{"formula": "Hf₂TaS₂Se₄", "sg": "Cm, no. 8", "xc": "r2SCAN+SOC", "density of states within about 0.2 eV of the Fermi level [states/eV per atom]": 0.307}
{"formula": "Pb2BiNbO6", "sg": "C2/m", "xc": "PBEsol", "bulk modulus [GPa]": 124}
{"formula": "Sr₂ZrPt₃Sb₄", "sg": "P4̄m2, no. 115", "case": "+2.4% biaxial strain in (001), no Poisson relaxation", "xc": "TM", "density of states within about 0.2 eV of the Fermi level [states/eV per atom]": 0.448, "mean in-plane stress, positive in tension [GPa]": 4.248}
{"formula": "Cu2VAlO4", "sg": "P-3m1", "xc": "PBEsol", "remark": "doubtful", "volume [Å³ per atom]": 10}
{"formula": "InN", "xc": "r2SCAN+D4", "volume [Å³ per atom]": 15, "expt.": "volume = 15.39 Å³/atom (diffraction)"}
{"formula": "BiP", "sg": "P2₁/m, no. 11", "case": "at 0.5 gigapascals", "xc": "HSE06", "calculated band gap [eV]": 0.0}
{"formula": "TlNiAlF₆", "sg": "P312, no. 149", "case": "(0001) plane strained biaxially by +2.4%", "xc": "HSE06", "strain normal to the (0001) plane [%]": -2.299}
{"formula": "NaBaHgBi", "sg": "F4̄3m, no. 216", "case": "(111) plane strained biaxially by +1%", "xc": "SCAN0", "calculated smallest direct gap [eV]": 1.728}
{"formula": "ZnMnAsO", "sg": "P4/nmm, no. 129", "case": "parallel (FM) spin order", "xc": "r2SCAN", "largest spin moment on one atom [μB]": 4.133}
{"formula": "Sr2BiAsO2Te3", "sg": "Cm", "case": "on the lattice of Sr2BiSbO2Te3", "xc": "r2SCAN", "mean electron effective mass [electron masses]": 0.30}
{"formula": "Mn₂CoSi₃", "sg": "Cmmm, no. 65", "case": "uniaxially strained by +1.5% along [100]", "xc": "PBEsol+DMFT", "largest lasting moment of a d shell in the paramagnet [μB]": 1.459, "largest instantaneous moment of a d shell [μB]": 2.293}
{"formula": "CS₂", "sg": "P4₂/mnm, no. 136", "xc": "r2SCAN+D3(BJ)", "remark": "doubtful", "mean electron effective mass [electron masses]": 1.51}
{"formula": "Sn₂Hg₂SSeTe₂", "sg": "R3m, no. 160", "xc": "PBEsol", "volume [Å³ per atom]": 26}
{"formula": "B2 InTe", "xc": "r2SCAN", "density of states within about 0.2 eV of the Fermi level [states/eV per atom]": 0.602, "mean Fermi velocity [10⁵ m/s]": 7.319}
{"formula": "Zn₃CuO", "sg": "Pm3̄m, no. 221", "xc": "BEEF-vdW", "remark": "without LO-TO splitting", "highest zone-center phonon frequency [cm⁻¹]": 338}
{"formula": "Li₂CaAsP", "sg": "I4mm, no. 107", "xc": "PET-MAD-S 1.6 (machine-learned potential)", "formation energy [eV per atom]": -1.0}
{"formula": "Si₄C₃Ge", "sg": "Pm, no. 6", "case": "[100]–[010] shear strain: +2.4%", "xc": "LDA", "calculated band gap [eV]": 0.0}
{"formula": "La2InO2", "sg": "I4/mmm", "case": "-1.6% biaxial strain in the (001) plane", "xc": "r2SCAN", "lattice constant a [Å]": 3.978, "lattice constant c [Å]": 15.22, "density [g/cm³]": 5.854, "mean distance to the nearest neighbour [Å]": 2.641, "shortest distance from In to its first shell of neighbours [Å]": 3.796, "longest distance from In to its first shell of neighbours [Å]": 4.294}
{"formula": "PSeO", "sg": "I4/mmm", "xc": "MACE-MPA-0 (machine-learned potential)", "remark": "without LO-TO splitting", "highest zone-center phonon frequency [cm⁻¹]": 411}
{"formula": "MoCo", "sg": "R3̄m, no. 166", "xc": "r2SCAN", "remark": "not the ground state", "volume [Å³ per atom]": 14}
{"formula": "Li7Cu", "sg": "Fmmm", "xc": "r2SCAN", "bulk modulus [GPa]": 19}
{"formula": "NbAu", "sg": "P4/mmm, no. 123", "case": "(001) plane strained biaxially by +2%", "xc": "HISS", "calculated band gap [eV]": 0.0}
{"formula": "LaZnGa", "sg": "C2/m, no. 12", "xc": "PET-OMat-S (machine-learned potential)", "shear modulus (Hill average) [GPa]": 36.04, "Young's modulus (Hill average) [GPa]": 87.63, "energy relative to the Imm2 structure [meV/atom]": -3.68, "Poisson's ratio (Hill average)": 0.216, "longitudinal speed of sound in a polycrystal [km/s]": 3.873, "transverse speed of sound in a polycrystal [km/s]": 2.332}
{"formula": "NbPt2Co", "sg": "P4/mmm", "xc": "PBEsol", "density [g/cm³]": 15.88, "mean distance to the nearest neighbour [Å]": 2.695, "lattice constant a [Å]": 3.811, "lattice constant c [Å]": 3.903, "mean distance from the Pt site to its 12 nearest neighbours [Å]": 2.717}
{"formula": "Hf3Pt2NiSi3", "sg": "Imm2", "xc": "r2SCAN", "hole mass (harmonic mean over directions) [m_e]": 0.581}
{"formula": "MgIrRuMnC", "sg": "Pmmm, no. 47", "xc": "PBEsol", "remark": "not the ground state", "density of states within about 0.2 eV of the Fermi level [states/eV per atom]": 0.695, "spin polarisation near the Fermi level [%]": -12.57, "shear modulus (Hill average) [GPa]": 121.0, "Young's modulus (Hill average) [GPa]": 302.6, "largest spin moment on one atom [μB]": 2.155, "Poisson's ratio (Hill average)": 0.250}
{"formula": "MgMnRu2", "sg": "R-3m", "xc": "HSE06", "calculated band gap [eV]": 0.0}
{"formula": "NiPt₆In", "sg": "P4/mmm, no. 123", "case": "+2% biaxial strain in (100), no Poisson relaxation", "xc": "r2SCAN", "mean distance to the nearest neighbour [Å]": 2.755, "shortest distance from In to its first shell of neighbours [Å]": 2.815, "longest distance from In to its first shell of neighbours [Å]": 2.904}
{"formula": "SrMnO₃", "sg": "R3̄c, no. 167", "xc": "HSE06", "remark": "not the ground state", "calculated band gap [eV]": 0.6, "expt.": "SrMnO3 (4H hexagonal perovskite, P63/mmc): band gap = 2.5 eV (film, UV-Vis transmission)"}
{"formula": "MoS₂", "sg": "P6̄m2, no. 187", "xc": "r2SCANh", "calculated band gap [eV]": 1.8}
{"formula": "Na₃VTe₄", "sg": "P4̄3m, no. 215", "xc": "TASK", "hole mass (harmonic mean over directions) [m_e]": 3.079}
{"formula": "Cs₆BiSbSe₆", "sg": "R3m, no. 160", "xc": "LDA", "mean electron effective mass [electron masses]": 0.48}